* Ga₄AlP₂As₃ in R3m, No. 160, (0001) biaxial strain, ε = +1%: PET-OMAD-S (machine-learned potential) volume 22.0 Å³/atom
* NiSi₂ in P3̄m1, No. 164: PBE volume 12.8 Å³/atom [expt.: NiSi2 (Fm-3m): volume = 13.17 Å³/atom (diffraction)]
* Au₂AgSn in P6̄m2, No. 187, (0001) biaxial strain, ε = +0.8%: BLYP volume 24.7 Å³/atom
* Zr₃Co₂Al in Fd3̄m, No. 227: PBE volume 17.0 Å³/atom
* ZnV2O6 in C2, at 15 GPa: r2SCAN volume 9.8 Å³/atom [expt.: ZnV2O6 (C2) at ambient pressure: volume = 11.07 Å³/atom (diffraction)]
* ThAu2Al2 in P4/nmm: PET-OMat-S (machine-learned potential) volume 20.4 Å³/atom
* In₂Al₃P₅ in R3m, No. 160: PET-OMat-S (machine-learned potential) volume 23.0 Å³/atom
* KRbAl₂Ge₂O₈ in P3, No. 143, (0001) biaxial strain, ε = +2%: PBE volume 17.0 Å³/atom
* GaAl₆P₇ in R3m, No. 160: MACE-MPA-0+D3(BJ) (machine-learned potential) volume 20.2 Å³/atom
* In₆Se in R3̄m, No. 166: MACE-MPA-0 (machine-learned potential) volume 36.4 Å³/atom
* SrPbTi2O6 in P4/mmm: rSCAN volume 12.0 Å³/atom
* W₃TlO₉ in P6mm, No. 183, (101̄0) biaxial strain, ε = -3.6%: PBE volume 13.5 Å³/atom
* zinc-blende GaN in F4̄3m, No. 216: LDA volume 11.5 Å³/atom [expt.: GaN (P63mc): volume = 11.52 Å³/atom (diffraction)]
* FeSi-type RuSi: r2SCAN volume 13.0 Å³/atom
* Bi in Pmma, No. 51: TPSS (remark: doubtful: it relaxed to a cell whose proportions differ from the given one's by over 8%) volume 33.4 Å³/atom [expt.: Bi (R-3m): volume = 34.99 Å³/atom (4 K, diffraction)]
* YSc₂Ga₂N₅ in R3̄m, No. 166: PET-MAD-S 1.6 (machine-learned potential) volume 11.1 Å³/atom